1. BaScLiSSe2 (space group Cmcm), +1% biaxial strain in the (100) plane: PET-MAD-S 1.6 (machine-learned potential) strain-induced change in total energy 1.478 meV per atom, average in-plane stress (tensile positive) 1.015 GPa
2. GaSi3Y4 (space group Cm, #8): DFT-PBEsol (remark: without LO-TO splitting) maximum zone-center phonon frequency (no LO-TO splitting) 337 cm^-1
3. lanthanum tantalate (space group I41/amd, #141): vdW-DF-cx mean atomic volume 17 Å3/atom [experimental value: LaTaO4 (Cmc21): volume 13.72 Å³/atom (diffraction)]
4. ordered Ga0.2Al0.8P (space group I-4, #82), biaxial ε∥ = -0.8%, (001) plane: hybrid DFT (HSE06) calculated direct band gap 2.710 eV
5. LaP2Rh2 (space group I4/mmm, #139): hybrid DFT (HSE06) lowest Γ-point phonon frequency excluding acoustic modes (imaginary reported as negative) 86.95 cm^-1
6. TaNbCo2Si2 (space group P-4m2), +0.75% biaxial strain in the (001) plane: DFT-PBEsol calculated direct band gap 1.224 eV
7. HNTi (space group F-43m, #216), strained +3% in shear between [001] and [110]: DFT (LDA) (remark: without LO-TO splitting) maximum zone-center phonon frequency (no LO-TO splitting) 1228 cm^-1
8. ruthenium diselenide (space group Pnnm, #58): hybrid DFT (HSE06) calculated direct band gap 2.160 eV
9. ZnHg4SSeTe3 (space group Cm): DFT (r2SCAN) ρ 7.408 g cm⁻³, average nearest-neighbor distance 2.622 Å, lattice constant a 14.71 Å, cell parameter along the b axis 4.406 Å, length of lattice vector c 10.86 Å, lattice parameter β (conventional cell) 119.8 °
10. TaPd2Ni (space group P4/mmm), -3.6% biaxial strain in the (001) plane: vdW-DF2 N(E) within ~0.2 eV of EF 1.867 states/eV per atom, Fermi velocity averaged over the Fermi surface 1.468 10⁵ m/s, electron spin polarization in an energy window around EF 19.71 %, maximum local spin moment 0.220 μ_B, strain-induced change in total energy 32.70 meV per atom, average in-plane stress (tensile positive) -9.645 GPa
11. YCd2SbO6 (space group R3): TASK calculated band gap 3.4 eV
12. AsN6Sb (space group R3, #146), +0.5% axial strain in the [11-20] direction: DFT (r2SCAN) (remark: without LO-TO splitting) maximum zone-center phonon frequency (no LO-TO splitting) 892 cm^-1
13. Ag3As11 (space group Cm, #8), biaxial ε∥ = +2%, (001) plane: DFT-PBEsol (remark: without LO-TO splitting) maximum zone-center phonon frequency (no LO-TO splitting) 264 cm^-1
14. AgAu2Zn (space group P4/mmm, #123), under 16 GPa: hybrid DFT (HSE06) N(E) within ~0.2 eV of EF 0.239 states/eV per atom, Fermi velocity averaged over the Fermi surface 11.47 10⁵ m/s
15. AsAu2 (space group Fm-3m, #225): RPA@r2SCAN heat of formation 0.3 eV per atom
16. PtTe2 (space group Pnnm): hybrid DFT (HSE06) lowest Γ-point phonon frequency excluding acoustic modes (imaginary reported as negative) 24.27 cm^-1
17. AsBa2ISe2Sr2 (space group P2/m, #10): hybrid DFT (HSE06) ρ 4.648 g cm⁻³, average nearest-neighbor distance 3.222 Å, lattice constant a 8.042 Å, cell parameter along the b axis 4.675 Å, length of lattice vector c 8.118 Å, lattice parameter β (conventional cell) 108.6 °
18. Ge5S5SnTe (space group P3m1, #156): DFT (r2SCAN) (remark: doubtful: it relaxed to a cell whose proportions differ from the given one's by over 8%) B0 17 GPa
19. LiLa2AuO2Se2 (space group P-4m2): DFT-PBEsol Debye temperature from elastic constants 268.1 K
20. Mo2Nb3Ta2 (space group R-3m, #166): DFT-PBEsol intrinsic resistivity at 300 K 13 μΩ-cm
21. InSbSeTe2 (space group C2/m): BEEF-vdW calculated direct band gap 0.201 eV
22. Hf2NZr (space group Immm, #71): TM (remark: doubtful: it includes the strain energy of another functional's geometry) heat of formation -1.0 eV per atom
23. MoCo2 (space group Cmcm), at 15 GPa: DFT (r2SCAN) (remark: without LO-TO splitting) maximum zone-center phonon frequency (no LO-TO splitting) 323 cm^-1
24. MoP (space group P-6m2): hybrid DFT (HSE06) mean atomic volume 14 Å3/atom [experimental value: volume 14.35 Å³/atom (diffraction)]